- AlFeO$_{3}$ (space group R3c): DFT-LDA (remark: not the ground state) calculated bandgap 0.00 eV
- MoN (space group P-6m2), on the lattice of TaN: DFT (PBE) calculated bandgap 0.00 eV; vs lab value: unstrained MoN (P63mc): band gap 0 eV (a metal, no gap)
- Ti$_{2}$Te$_{3}$ (space group P$\bar{3}$1c), uniaxial strain ε = +0.8% along [0001]: DFT (PBEsol) calculated bandgap 0.00 eV
- TaNb3S8 (space group P-6m2): r²SCAN+D3(BJ) calculated bandgap 0.00 eV